SmVO4 (I41/a): theory against experiment

Bulk modulus. Calculations give 152 GPa with r2SCAN and 149 GPa with HSE06. Experiment gives 133 GPa (powder, high-pressure XRD in methanol-ethanol-water).

Lattice constant a. Calculations give 5.08 Å with PBEsol. Measurements give 5.109 Å (powder, X-ray diffraction).